First-principles data

formula, symmetry, case, functional, remark, result, observed
Ca2O6ScV, "I4/m, No. 87", +2% biaxial strain parallel to (001), DFT (PBE), -, length of lattice vector a 5.554 Å; c 7.800 Å; mass density 3.755 g/cm^3; mean nearest-neighbour distance 2.020 Å; shortest center-to-vertex distance in the O coordination polyhedron 1.854 Å; maximum first-shell O–neighbour separation r_max 2.119 Å, -
Co3MgO4, "P2/m, No. 10", uniaxial strain ε = -1.2% along [010], PET-OMat-S (machine-learned potential), doubtful, volume per atom 9.8 Å3/atom, -
calcite-type CO3Zn, -, -, DFT (PBE), -, volume per atom 9.8 Å3/atom, volume = 9.39 Å³/atom (diffraction)
CGe6Sn, "P3m1, No. 156", -, PET-OMat-S (machine-learned potential), -, volume per atom 21.9 Å3/atom, -
ordered Zr0.5Ti0.5O2, "Pmn21, No. 31", -, PET-OMat-S (machine-learned potential), -, volume per atom 11.9 Å3/atom, -
SrCuN, P63/mmc, -, DFT (PBEsol), -, volume per atom 14.7 Å3/atom, SrCuN (Pnma): volume = 17.92 Å³/atom (diffraction)
CdCu2O4Sn, "P-3m1, No. 164", +3.6% biaxial strain parallel to (0001), DFT (PBEsol), doubtful, magnetic moment per atom 0.08 μB/atom, -
Mn2Co2V2O9, P-3c1, -, PBE+U, -, volume per atom 10.8 Å3/atom, -
C4Hf3PY2, "R3m, No. 160", -, DFT (PBE), doubtful: it includes the strain energy of another functional's geometry, ΔEf -0.82 eV/atom, -
AuBi3, "P4/mmm, No. 123", -, DFT (PBE), -, DOS within ~0.2 eV of EF 0.471 states/eV per atom, -
NiTe2Zr6, "P-62m, No. 189", -, SCAN, -, volume per atom 21.0 Å3/atom, -
SeTeTi, "P3m1, No. 156", -, rev-vdW-DF2, -, mass density 5.832 g/cm^3; mean nearest-neighbour distance 2.622 Å; length of lattice vector a 3.625 Å; c 6.368 Å; avg. NN distance at the Ti site (6 neighbors) 2.664 Å, "SeTeTi (CdI2 type, P-3m1): density = 5.79 g/cm³ (X-ray diffraction)"